| Formula | Symmetry | System | Method | Remark | Static relative permittivity | measured |
|---|---|---|---|---|---|---|
| ZrSnO<sub>3</sub> | R3m, #160 | -1% biaxial strain in the (0001) plane | r2SCAN | - | 22 | - |
| B<sub>3</sub>P<sub>2</sub>As | Cmc2<sub>1</sub>, #36 | - | PBEsol | doubtful | 10 | - |
| Cu<sub>3</sub>KO<sub>2</sub> | R-3m, #166 | - | PBEsol | - | 7 | - |
| CuBr-IV | P4/nmm, #129 | +2.25% biaxial strain in the (001) plane, other dimensions held | PBE+D3(BJ) | doubtful: a control may not isolate what it is meant to, or may not be quite as described | 12 | unstrained CuBr (zincblende, F-43m): static permittivity 8 (298 K) |
| Mg<sub>2</sub>CaSb<sub>2</sub> | P-3m1, #164 | - | PBEsol | - | 17 | - |
| Al<sub>3</sub>P<sub>2</sub>As | P3m1, #156 | - | LDA | - | 11 | - |
| KO<sub>3</sub>Br | R3m, #160 | - | PBE | - | 7 | static permittivity 7.3 (295 K, dielectric measurement at 2 MHz) |
| A-type Y<sub>2</sub>O<sub>3</sub> | - | - | PBEsol | - | 19 | Y2O3 (Ia-3): static permittivity 15 (approximate value) |
| tetragonal TiPbO<sub>3</sub> | - | -0.75% uniaxial strain along [110] | PBE | - | 32 | unstrained TiPbO3 (perovskite, P4mm): static permittivity 200 (approximate value) |
| orthorhombic CaCl<sub>2</sub> | Pnnm, #58 | +1.2% biaxial strain in the (010) plane | PBE | doubtful: the cell may not be fully relaxed | 7 | unstrained CaCl2 (deformed rutile, Pnnm): static permittivity 10.5 |
| wurtzite GaP | - | - | PBEsol | doubtful | 12 | GaP (zincblende, F-43m): static permittivity 11.1 (300 K) |
| MgCdSSe | P3m1, #156 | - | PBE | - | 9 | - |